With DFT (PBE), we obtain for In4Ga2P3As3 [Cm] a volume of 26 A^3/atom. With MACE-MPA-0 (machine-learned potential), we obtain for GaSc6YN8 [Pmm2, #25] a volume of 12 A^3/atom. With r²SCAN+rVV10, we obtain for Ge3SO6 [Cmcm, #63] a volume of 14 A^3/atom. With DFT (PBEsol), we obtain for VMnNaF6 [P42nm, #102] a volume of 13 A^3/atom. With PBE+U, we obtain for trisodium orthovanadate [Pmn21, #31] a volume of 16 A^3/atom. With Stillinger-Weber (force field), we obtain for Hg4S3Se [P3m1] a volume of 26 A^3/atom. With DFT (PBEsol), we obtain for FeVB [P-62m, #189] a volume of 9 A^3/atom. With DFT (r2SCAN), we obtain for Al2Ga2N3Sb [Pm, #6] (-2.25% biaxial strain parallel to (001)) a volume of 14 A^3/atom. Experimentally, AlTaO4 (C2/m) has a volume of 11.73 Å³/atom (diffraction). With DFT (PBEsol), we obtain for aluminum orthotantalate [I41md, #109] a volume of 10 A^3/atom. With DFT (PBE), we obtain for GaAgOS [P3m1, #156] a volume of 17 A^3/atom. Calculations on ordered MoS0.75Se1.25 [Pm, #6] (uniaxial strain ∥ [100]: -0.5%) with PBE+D3(BJ) yield a volume of 19 A^3/atom. Calculations on HfZrCN [P-6m2] with AM05 yield a volume of 12 A^3/atom. With DFT (LDA), we obtain for AlBCS [P3m1] a volume of 11 A^3/atom. With DFT (PBEsol), we obtain for CsRbPb2Br6 [P4/mmm] a volume of 41 A^3/atom. Calculations on Sn3CuAu2 [C2/m, #12] (uniaxial strain ∥ [010]: +2%) with DFT (PBE) yield a volume of 22 A^3/atom. With DFT (LDA), we obtain for ZrSn3Se8 [P-3m1] a volume of 25 A^3/atom. Experiment gives GaAs (F-43m) a volume of 22.59 Å³/atom (diffraction). Calculations on ZB gallium monoarsenide with DFT (PBEsol) yield a volume of 23 A^3/atom. Calculations on VHfN2 [R-3m, #166] with DFT (r2SCAN) yield a volume of 10 A^3/atom. Calculations on ScNbO4 [Cmmm] (-2.4% biaxial strain in the (010) plane) with MACE-MPA-0 (machine-learned potential) yield a volume of 12 A^3/atom. Calculations on TiLa4CAs4 [P-6m2, #187] (under 2 GPa pressure) with PET-OMat-S (machine-learned potential) yield a volume of 31 A^3/atom. Calculations on SnAuIn3 [Cm, #8] with DFT (PBE) yield a volume of 26 A^3/atom. Calculations on Nb4Ta2AsP5 [Cm, #8] with PET-MAD-S 1.6 (machine-learned potential) yield a volume of 16 A^3/atom. As measured, NbNO (P21/c) has a volume of 10.65 Å³/atom (diffraction). Calculations on beta-NbNO with DFT (PBE) yield a volume of 11 A^3/atom. With MACE-MPA-0 (machine-learned potential), we obtain for TiPtSi [Pnma] (-2.4% biaxial strain in the (100) plane) a volume of 15 A^3/atom. Experimentally, PdSe2 (Pbca) at ambient pressure has a volume of 21.20 Å³/atom (diffraction). Calculations on 1T-PdSe2 [P-3m1] (at 3 GPa) with DFT (PBEsol) yield a volume of 19 A^3/atom. With DFT (PBE), we obtain for Sn2Zn3Ag3 [Pmm2, #25] a volume of 19 A^3/atom. With DFT (LDA), we obtain for MoW2O9 [Cmmm, #65] (-3% biaxial strain parallel to (010)) a volume of 14 A^3/atom. With vdW-DF-cx, we obtain for Sn2AsI [R-3m, #166] a volume of 30 A^3/atom. Calculations on Al2Au2Pr [P4/nmm, #129] with SevenNet-l3i5 (machine-learned potential) yield a volume of 21 A^3/atom. With rSCAN, we obtain for ordered Sn0.5Ge0.125Si0.375 [Pmm2, #25] (-2.4% biaxial strain parallel to (010)) a volume of 27 A^3/atom. Experimentally, SiO2 (P3221) has a volume of 13.03 Å³/atom (diffraction). Calculations on α-quartz silicon(IV) oxide with DFT (r2SCAN) yield a volume of 13 A^3/atom. Calculations on HfZr3N4 [P4/mmm] (-2.4% biaxial strain in the (001) plane) with DFT (PBE) yield a volume of 12 A^3/atom.